Formula; Space group; System; Theory; Remark; Result; measured
In₂AlAs₃; I4̄m2, No. 119; (110) in-plane biaxial strain of -3.6%, no out-of-plane cell relaxation; GGA-PBE; without LO-TO splitting; top zone-centre optical mode 353 cm^-1; -
CsKAgSbCl₆; P4₂/mmc, No. 131; -; PET-OMat-S (machine-learned potential); without LO-TO splitting; top zone-centre optical mode 257 cm^-1; -
Ga₂NP; P3m1, No. 156; -; GGA-PBEsol; -; V/N 15.5 Å3/atom; -
LaOH; Fddd, No. 70; pressurized to 3 GPa; HSE; -; calculated minimum vertical band gap 3.314 eV; -
Sr3Ir2NiO9; P63/mmc; -; PBE+U; -; formation energy from the elements -2.05 eV atom⁻¹; -
Cs2Pb2Cl3Br3; P4mm; -; GGA-PBEsol; -; E − E(P4̄m2 ordering) -0.760 meV per atom; -
2H-gallium(III) arsenide; -; -; GGA-PBEsol; -; bulk modulus B_0 68 GPa; GaAs (cubic, F-43m): bulk modulus = 75 GPa
In₂Ga₂As₃P; P3m1, No. 156; -; PET-OMAD-S (machine-learned potential); -; V/N 24.8 Å3/atom; -
B1 scandium mononitride; -; -; r²SCAN; -; V/N 11.4 Å3/atom; volume = 10.94 Å³/atom (diffraction)
K₄TiSe₄; P4̄3m, No. 215; -; HSE; -; calculated band-gap energy 3.11 eV; -
γ-CuI; F-43m; -2.25% biaxial strain in the (111) plane, other dimensions held; LDA; -; effective mass of electrons 0.14 m_0; unstrained CuI (F-43m): electron mass = 0.33 m_e
Cu₆SbSn; P4/mmm, No. 123; -; SevenNet-l3i5 (machine-learned potential); -; "Voigt–Reuss–Hill shear modulus 19.03 GPa; Hill Young's modulus E_H 54.14 GPa; single-crystal elastic constant C11 154.2 GPa; single-crystal elastic constant C12 97.62 GPa; single-crystal elastic constant C13 97.33 GPa; single-crystal elastic constant C33 155.6 GPa"; -